r2SCAN gives Hf-site Nb (NbHf) in hafnium zirconium nitride HfZrN2 (space group Pmmn) (1 out of 8) a lattice constant a of 3.156 Å, a lattice constant b of 5.457 Å, a lattice constant c of 5.468 Å, a mean distance from the doped site to its 6 nearest neighbours of 2.246 Å and a change in volume per atom of -0.566 %.
r2SCAN predicts that MgCa2Li4Si2N6 (space group C2/m) has a lattice constant a of 5.876 Å, a lattice constant b of 9.773 Å and a lattice constant c of 5.597 Å. As measured, it has a = 5.906, b = 9.817, c = 5.611 Å (single crystal, 293 K, single-crystal X-ray diffraction, on the paper's own axes).
HSE06 predicts that S substituting for O (site 3 of 4) in MgSnGe2O7 (space group C2) (14.3% S) has a lattice constant a of 7.315 Å, a lattice constant b of 8.399 Å, a lattice constant c of 4.929 Å, a mean distance from the doped site to its 2 nearest neighbours of 2.200 Å and a change in volume per atom of 8.502 %.
PBEsol gives the La-Ag-Zn compound LaAg4Zn (space group F-43m) a lattice constant a of 7.791 Å.